HSE06@PBE run on aluminum nitride (AlN) (F-43m), (110) surface plane, 18.6-Å-thick slab finished: calculated smallest direct gap = 4.217 eV; vs experiment: AlN (F-43m): smallest direct gap 5.93 eV (film, spectroscopic ellipsometry)
DFT-PBE run on InAlN2 (P3m1), (11-20) surface, 5.0 Å film finished: calculated smallest direct gap = 0.783 eV; vs experiment: Al0.5In0.5N (alloy, wurtzite, P63mc): optical gap 2.56 eV (film, sputtered on sapphire, degenerate n-type 10^20-10^21 cm-3, Burstein-Moss shifted)
DFT-PBE run on GaAl2As3 (100) surface (Imm2), 10.2-Å-thick slab finished: calculated smallest direct gap = 1.255 eV
PBE0@PBE run on corundum-type indium sesquioxide (R-3c) finished: calculated smallest direct gap = 3.169 eV; vs experiment: In2O3 (Ia-3): band gap 2.6 eV